Simulation summary

| crystal | symmetry | system | experiment | functional | remark | result |
|---|---|---|---|---|---|---|
| 6H-CdI2 | P-3m1, No. 164 | sheet, 1 monolayer | CdI2 (P63mc): smallest direct gap = 3.8 eV (at an unstated temperature, by optical reflectivity, on a single crystal) | HSE06 hybrid DFT | - | calculated smallest valence-to-conduction band gap at the same k-point 3.682 eV |
| GeSe2 | I-42d | (110) surface, 15.0 Å film | - | LAK | - | ionisation energy 6.45 eV |
| B2NbSc(100) slab | Pmn2_1, No. 31 | 9.5-Å-thick slab | - | GGA-PBE | - | avg. NN distance r_NN 2.071 Å; film thickness (nucleus to nucleus) 8.299 Å; minimum nearest-neighbour distance 1.727 Å |
| open-framework Si (Si24) | Cmcm, No. 63 | - | band gap = 1.29 eV (powder, optical absorption edge) | DFT-LDA | - | calculated largest E_g near the Fermi energy 0.466 eV; calculated E_gap (HOMO-LUMO) 0.466 eV |
| F6SiTl2 | Fm-3m, No. 225 | - | - | HSE06@PBE | - | calculated largest E_g near the Fermi energy 6.057 eV; calculated E_gap (HOMO-LUMO) 6.057 eV |
| Al6NbTa | C2/m, No. 12 | - | - | vdW-DF | doubtful: it includes the strain energy of another functional's geometry | formation energy per atom -0.34 eV/atom |
| Cs2CuNbSe4(100) slab | Fddd, No. 70 | 4.3-Å-thick slab | - | GGA-PBE | doubtful: it includes the strain energy of another functional's geometry | γ_surf 0.77 J m-2 |
| PbSe | Cmcm, No. 63 | sheet, 2L | bulk PbSe (rocksalt, Fm-3m): smallest direct gap = 0.29 eV (300 K) | GGA-PBE | - | calculated smallest valence-to-conduction band gap at the same k-point 1.064 eV |
| N4Nb3Ta | P-6m2, No. 187 | Hf_Nb (site 2 of 2), 1 out of 12 | - | SCAN | doubtful | density of states within about 0.4 eV of the Fermi energy 0.162 states/eV per atom |
| stishovite (O2Si) | P4_2/mnm, No. 136 | P_O, 1 out of 16 | undoped O2Si (P42/mnm): optical gap = 8.75 eV (single crystal, 290 K, optical absorption threshold) | LAK | doubtful | calculated largest E_g near the Fermi energy 1.973 eV |
| Cd2MgTe3(11-20) slab | P3m1, No. 156 | 7.0-Å-thick slab | - | r²SCAN+D4 | doubtful: it includes the strain energy of another functional's geometry | γ_surf 0.39 J m-2 |
| C | Fd-3m, No. 227 | - | band gap = 5.4 eV (diamond, 0 K) | r2SCAN meta-GGA | - | calculated band gap 4.36 eV |
| Cs2S3(100) slab | Cmc2_1, No. 36 | 7.6-Å-thick slab | - | DFT-LDA | doubtful: it includes the strain energy of another functional's geometry | γ_surf 0.30 J m-2 |
| IK | Pm-3m, No. 221 | - | IK (Fm-3m): band gap = 6.3 eV (direct) | PBE+D4 | - | calculated smallest valence-to-conduction band gap at the same k-point 3.579 eV |
| GaO3Sc | C2/m, No. 12 | - | - | GGA-PBE | - | formation energy per atom -2.71 eV/atom |
| rock-salt ClNa | - | - | band gap = 8.8 eV (single crystal, approximate, from Wannier-Mott exciton series limit) | r²SCANh | - | calculated band gap 6.51 eV |
| Au3Ga2InSb2 | Pmm2, No. 25 | - | - | GGA-PBEsol | - | density of states within about 0.4 eV of the Fermi energy 0.372 states/eV per atom |
| AlCu | P-6m2 | (11-20) surface, 9.8 Å film | - | revPBE | doubtful: it includes the strain energy of another functional's geometry | γ_surf 1.02 J m-2 |
| Ti3Zr | P6_3/mmc, No. 194 | - | - | r2SCAN meta-GGA | doubtful: it includes the strain energy of another functional's geometry | formation energy per atom 0.04 eV/atom |
| NNbTa | P31m, No. 157 | C_N (site 2 of 2), 1 out of 9 | - | GGA-PBEsol | - | substitution energy E_sub 1.39 eV |
| AuCu3-type MgPd3 | - | - | - | EAM (force field) | - | mean atomic volume 16.0 Å3/atom |
| B2Ru2Th(001) slab | Fddd, No. 70 | 7.5-Å-thick slab | - | r²SCAN+SOC | - | calculated band gap 0.00 eV |
| GaIn3SSe3 | Pm, No. 6 | - | - | PET-OMat-S+D3(BJ) (machine-learned potential) | - | bulk modulus 30 GPa |
| L12 FePd3(111) slab | - | 6.6-Å-thick slab | - | GGA-PBEsol | - | density of states within about 0.2 eV of the Fermi energy 0.943 states/eV per atom; spin polarisation near the Fermi level -48.09 %; maximum local spin moment 3.275 μB |
| CN2Ta3(010) slab | Amm2, No. 38 | 4.5-Å-thick slab | - | PET-MAD-S 1.6 (machine-learned potential) | - | γ_surf 3.49 J m-2 |
| C3Si2Sn | Imm2, No. 44 | - | - | GGA-PBE | - | lattice constant a 3.241 Å; b lattice parameter 9.766 Å; lattice parameter c 4.621 Å |
| BiSbSe2Te | R3m, No. 160 | sheet, 2L | bulk BiSbSe2Te (alloy, R-3m): band gap = 0.26 eV (5 K, onset of infrared transmittance) | HSE06 hybrid DFT | - | calculated smallest valence-to-conduction band gap at the same k-point 0.958 eV |
| STeW | - | sheet | - | r²SCAN+D3(BJ) | doubtful | ionisation energy 5.89 eV |
| AlAs4Ga4Sb(010) slab | Cm, No. 8 | 4.1-Å-thick slab | - | r²SCAN+rVV10 | - | ionisation energy 5.44 eV |
| MoNTi(11-20) slab | P3m1, No. 156 | 6.0-Å-thick slab | - | r2SCAN meta-GGA | doubtful: it includes the strain energy of another functional's geometry | γ_surf 2.74 J m-2 |
| N3Sc2Y(10-10) slab | P-3m1, No. 164 | 11.3-Å-thick slab | - | GGA-PBEsol | - | calculated band gap 0.00 eV |
| wurtzite MgTe | P63mc | - | band gap = 3.49 eV (β, wurtzite, direct) | r2SCAN meta-GGA | - | calculated band gap 3.16 eV |